{"formula": "CsNaBeF4", "sg": "P63, hexagonal", "xc": "DFT (PBEsol)", "formation energy [eV per atom]": -3.0}
{"formula": "MoSSe", "case": "nanosheet", "xc": "DFT (PBE)", "mean distance to the closest neighbouring atom [Å]": 2.459, "thickness excluding van der Waals radii [Å]": 3.234, "a-axis length [Å]": 3.251, "average distance from the Mo site to its 6 nearest neighbors [Å]": 2.478}
{"formula": "chalcopyrite CdGeP2", "xc": "DFT (r2SCAN)", "computed E_g (direct) [eV]": 1.237, "expt.": "band gap = 1.8 eV"}
{"formula": "MnCoAl2", "sg": "P4/mmm, tetragonal", "xc": "MACE-MPA-0 (machine-learned potential)", "cell volume per atom [A^3/atom]": 12}
{"formula": "CuVP2S6", "sg": "C2, monoclinic", "xc": "rev-vdW-DF2", "formation energy [eV per atom]": -0.5}
{"formula": "GaAlP2", "sg": "Pmc21, orthorhombic", "xc": "DFT (PBEsol)", "formation energy [eV per atom]": -0.5}
{"formula": "InGa2N3", "sg": "C2221", "xc": "DFT (PBEsol)", "cell volume per atom [A^3/atom]": 13}
{"formula": "α-HFeO2", "case": "+0.75% isotropic strain within the (001) plane", "xc": "DFT (PBE)", "remark": "not the ground state", "first-shell O bond distance (max.) [Å]": 2.004, "(001) out-of-plane strain [%]": -0.449}
{"formula": "GaAlAs2", "sg": "Cm, monoclinic", "case": "-1.5% [100] uniaxial strain", "xc": "HSE06@PBE", "computed E_g (direct) [eV]": 1.762}
{"formula": "TiWO5", "sg": "Pmn21, orthorhombic", "case": "-1% [010] uniaxial strain", "xc": "DFT (PBE)", "cell volume per atom [A^3/atom]": 13}
{"formula": "YSc3AlN5", "sg": "Imm2, orthorhombic", "case": "+1.2% isotropic strain within the (010) plane", "xc": "DFT (PBEsol)", "E_strained − E_unstrained [meV atom⁻¹]": 4.259, "mean in-plane normal stress in the tension-positive convention [GPa]": 5.066}
{"formula": "trigonal Mg3Sb2", "case": "+0.8% [0001] uniaxial strain", "xc": "DFT-LDA", "cell volume per atom [A^3/atom]": 25, "expt.": "unstrained Mg3Sb2 (P-3m1): volume = 26.18 Å³/atom (diffraction)"}